Simulation summary

With r2SCAN+D3(BJ), we obtain for a free-standing 2D crystal of Sb2STe2 (space group #12) (1 ML) an E_vac − E_CBM of 4.19 eV.

With DFT-PBE, we obtain for a (11-20)-oriented surface of In2GaAs3 (space group #156) (8.5 Å thick film) an E_vac − E_CBM of 4.05 eV.

With DFT (LDA), we obtain for a (100)-oriented surface of GeSi5 (space group #119) (5.8 Å slab, dangling bonds saturated with H) an E_vac − E_CBM of 3.46 eV.

Calculations on the (010) surface of Al2GaAs3 (space group Imm2) (12.2 Å film) with DFT-PBE yield an E_vac − E_CBM of 4.11 eV.

Calculations on a (001)-oriented surface of MgZn2O3 (space group #71) (18.0 Å thick film) with DFT-PBEsol yield an E_vac − E_CBM of 4.83 eV.

With HSE06@PBE, we obtain for a free-standing 2D crystal of Sn2S3Se (space group #8) (2 ML) (remark: doubtful) an E_vac − E_CBM of 5.23 eV.

Calculations on a (010)-oriented surface of In4AlAs2Sb3 (space group #8) (6.7 Å thick film) with PBE+D3(BJ) yield an E_vac − E_CBM of 4.39 eV.

With PBE+D3, we obtain for a free-standing 2D crystal of BiSbSeTe2 (space group #10) (3 ML) an E_vac − E_CBM of 4.54 eV.

With r2SCAN+SOC, we obtain for a (110)-oriented surface of LaB5C (space group #99) (5.9 Å thick film) an E_vac − E_CBM of 4.40 eV.

Calculations on a (110)-oriented surface of chalcopyrite MgSnAs2 (8.6 Å thick film) with DFT (LDA) yield an E_vac − E_CBM of 4.41 eV.

With r2SCAN+rVV10, we obtain for the (010) surface of SnGeS2 (space group Cm) (7.9 Å film) an E_vac − E_CBM of 3.80 eV.

Calculations on a (11-20)-oriented surface of MgCd2SeTe2 (space group #156) (9.1 Å thick film) with HSE06@PBE yield an E_vac − E_CBM of 3.64 eV.

Calculations on the (001) surface of alpha-cristobalite SiO2 (space group P41212) (10.7 Å film) with DFT-r2SCAN yield an E_vac − E_CBM of 4.34 eV. When SiO2 (phase not stated) is measured, the electron affinity is 0.9 eV.

With DFT-PBE, we obtain for the (11-20) surface of LiNbO3-type ZnTiO3 (space group R3c) (10.3 Å film) an E_vac − E_CBM of 4.68 eV.

With r2SCAN+D4, we obtain for a free-standing 2D crystal of Bi3SbS2TeSe3 (space group #8) (2 ML) (remark: doubtful) an E_vac − E_CBM of 5.54 eV.

Calculations on a (11-20)-oriented surface of wurtzite AlP (space group #186) (15.5 Å thick film) with PBE0@PBE yield an E_vac − E_CBM of 3.22 eV.

Calculations on a free-standing 2D crystal of gamma-GaSe (space group #160) (2 ML) with rev-vdW-DF2 yield an E_vac − E_CBM of 4.32 eV. In the lab, GaSe (phase not stated) shows an electron affinity of 3.35 eV.

With PBE+D3(BJ), we obtain for a free-standing 2D crystal of Bi2Sb2Se3S3 (space group #8) (1 ML) (remark: doubtful) an E_vac − E_CBM of 5.10 eV.

Calculations on the (11-20) surface of Sn2GeSi (space group R3m) (8.7 Å film, hydrogen-capped) with DFT-HSE06 yield an E_vac − E_CBM of 3.45 eV.

With DFT-PBE, we obtain for a (110)-oriented surface of chalcopyrite CuInS2 (space group #122) (5.9 Å thick film) an E_vac − E_CBM of 4.31 eV. As measured, CuInS2 (chalcopyrite, I-42d) has an electron affinity of 4.04 eV.

With PBE+D3(BJ), we obtain for a free-standing 2D crystal of WS2 (space group #194) (3 ML) an E_vac − E_CBM of 4.01 eV. As measured, WS2 (R3m) has an electron affinity of 3.62 eV (film, 1 layer, inverse photoemission with UPS).

Calculations on a (110)-oriented surface of CsRbPtCl6 (space group #216) (14.7 Å thick film) with DFT-PBE yield an E_vac − E_CBM of 4.89 eV.

With rev-vdW-DF2, we obtain for a sheet of Sn4SSe2Te (space group Pm) (1 layer) (remark: doubtful) an E_vac − E_CBM of 3.82 eV.

Calculations on a free-standing 2D crystal of O1-NiO2 (space group #164) (3 ML) with DFT (LDA) yield an E_vac − E_CBM of 7.43 eV.